Na3AlAs2 (141) (space group Ibam) by r²SCAN => surface energy 0.47 J/m²
Ca7Mg(O2)8 (space group P1) by PBEsol => net moment 0.00 μB per atom
ruthenium tetroxide (space group P-43n), Se dopant on a Ru site by r2SCAN+rVV10, against HSE06's band edges => defect's donor level, below the conduction-band bottom 2.88 eV, defect's acceptor level, above the valence-band top 2.63 eV, defect's deepest level, from the nearer band edge 0.93 eV
VBe16Sn7Ge8As32 (space group P-4) by r²SCAN => volume 20.9 Å³ per atom
Zr2CoP (100) (space group P21/m) by r²SCAN => work function 3.93 eV
CaSi(BO3)2 (space group R-3) by HSE06 => volume 9.4 Å³ per atom
Al2SiSe (space group I-42d) by r²SCAN => density 2.85 g/cm³, energy above competing phases 71 meV/atom, cohesive energy 3.96 eV/atom
Fe7Al (space group I4/mmm), (100) surface, slab: large by r²SCAN => adsorption energy of O by r2SCAN -1.241 eV
Ca4Ir8P7 (space group P21/m) by r²SCAN => shear modulus 66 GPa, Young's modulus 176 GPa
CdZn4O5 (space group I-4m2) by HSE06 => net moment 0.00 μB per atom
LaAgOSe (space group P4/nmm), neutral vacant La site, lanthanum chemical potential at its upper limit by r²SCAN => defect formation energy 10.37 eV
wurtzite aluminum arsenide by HSE06+D3 => computed least direct gap 2.64 eV, computed band gap with spin-orbit coupling 2.27 eV, density 3.82 g/cm³, energy above competing phases 7 meV/atom [expt.: AlAs (phase not stated): density = 3760 kg/m³ (4 K); AlAs (zinc blende, F-43m): smallest direct gap = 3.03 eV (300 K); AlAs (zincblende, F-43m): band gap = 2.15 eV (300 K, indirect)]
2H beta-copper(I) thiocyanate by HISS => computed band gap by HISS 3.66 eV, computed excess of the least direct gap over the band gap by HISS 0.46 eV [expt.: band gap = 3.6 eV]
Y2MgCu2 (201) (space group P4/mbm) by r²SCAN => work function 3.42 eV
cesium graphite (space group P6/mmm) by r²SCAN => energy of formation -0.08 eV per atom [expt.: CsC8 (phase not stated): formation enthalpy = -20.2 kcal/mol (298 K)]
Ba4Zr3O10 (space group I4/mmm) by r2SCAN for the defects, against the other code's G0W0 band edges => p-type doping limit above G0W0's valence-band top 1.34 eV, n-type doping limit below G0W0's conduction-band bottom -0.21 eV